Simulation summary

compound & space group & system & method & remark & result & experimental value \\
\hline
BaTeCl$_{6}$ & C2 & - & HSE06+BSE & - & binding energy of the lowest direct exciton 0.486 eV; energy of the lowest bright exciton 2.454 eV & - \\
MoSbF$_{6}$ & R$\bar{3}$ & - & G0W0+BSE & - & binding energy of the lowest direct exciton 3.346 eV; energy of the lowest bright exciton 4.548 eV & - \\
CdRbSbCl$_{6}$ & P312 & -1.2% equibiaxial strain in (0001) & HSE06+BSE & - & binding energy of the lowest direct exciton 1.071 eV; energy of the lowest bright exciton 3.363 eV; refractive index at 589 nm with excitons 2.044 & - \\
epsilon-MoO$_{3}$ & - & -3% uniaxial strain parallel to [100] & HSE06+BSE & - & binding energy of the lowest direct exciton 0.474 eV; energy of the lowest bright exciton 2.947 eV; refractive index at 589 nm with excitons 2.650 & unstrained MoO3 (Pnma): refractive index = 2.3 \\
POF & P21 & - & HSE06+BSE & - & binding energy of the lowest direct exciton 1.607 eV; energy of the lowest bright exciton 4.011 eV; refractive index at 589 nm with excitons 1.808 & - \\
fcc Ar & Fm-3m & - & HSE06+BSE & doubtful: the result may owe much to the strain of another method's geometry & binding energy of the lowest direct exciton 2.520 eV; refractive index at 589 nm with excitons 1.388 & exciton binding energy = 2.1 eV (solid, single crystal, n=1 Frenkel exciton), refractive index = 1.29 (solid, 20 K) \\
NbLu$_{2}$LiO$_{6}$ & P2$_{1}$/c & - & HSE06+BSE & doubtful & binding energy of the lowest direct exciton 0.918 eV; energy of the lowest bright exciton 4.542 eV; refractive index at 589 nm with excitons 2.190 & - \\
CaS$_{2}$ & Pa$\bar{3}$ & - & HSE06+BSE & - & binding energy of the lowest direct exciton 1.274 eV; refractive index at 589 nm with excitons 2.298 & - \\
SbF$_{3}$ & Ama2 & - & G0W0+BSE & - & binding energy of the lowest direct exciton 1.252 eV; energy of the lowest bright exciton 6.228 eV; onset of strong absorption (10 per μm) 6.003 eV; reflectance at 589 nm 7.595 %; refractive index at 589 nm 1.761 & refractive index = 1.62 (at 589 nm, middle principal value) \\
ordered Cs$_{0.25}$Rb$_{0.25}$Li$_{0.5}$Br & Imm2 & shear strain of +2.4% between the [100] and [010] directions & HSE06+BSE & - & binding energy of the lowest direct exciton 0.664 eV; energy of the lowest bright exciton 4.652 eV; refractive index at 589 nm with excitons 1.835 & - \\
urea (CH4N2O) & P-421m & at 3 GPa & HSE06+BSE & - & binding energy of the lowest direct exciton 2.177 eV; energy of the lowest bright exciton 5.743 eV; refractive index at 589 nm with excitons 1.708 & CH4N2O (P-421m) at ambient pressure: refractive index = 1.484 (at 589 nm, in the basal plane, mineralogical optical data) \\
CS$_{2}$ & Cmce & +4.5% equibiaxial strain in (010) & HSE06+BSE & - & binding energy of the lowest direct exciton 3.104 eV; energy of the lowest bright exciton 3.458 eV & - \\
Sr3CaZr4O12 & P-42m & - & HSE06+BSE & - & binding energy of the lowest direct exciton 0.516 eV; refractive index at 589 nm with excitons 2.169 & - \\
WCa$_{2}$SeO$_{8}$ & P2/c & +2.25% uniaxial strain parallel to [100] & HSE06+BSE & - & binding energy of the lowest direct exciton 1.500 eV; energy of the lowest bright exciton 4.888 eV; refractive index at 589 nm with excitons 1.938 & - \\
AlYO$_{3}$ & Pnma & +3% equibiaxial strain in (100) & HSE06+BSE & - & binding energy of the lowest direct exciton 0.638 eV; energy of the lowest bright exciton 6.403 eV; refractive index at 589 nm with excitons 2.045 & unstrained AlYO3 (Pnma): refractive index = 1.938 (at 589 nm) \\
CH$_{4}$N$_{2}$Se & Pmc2$_{1}$ & at a pressure of 3 GPa & HSE06+BSE & - & binding energy of the lowest direct exciton 0.653 eV; refractive index at 589 nm with excitons 2.171 & - \\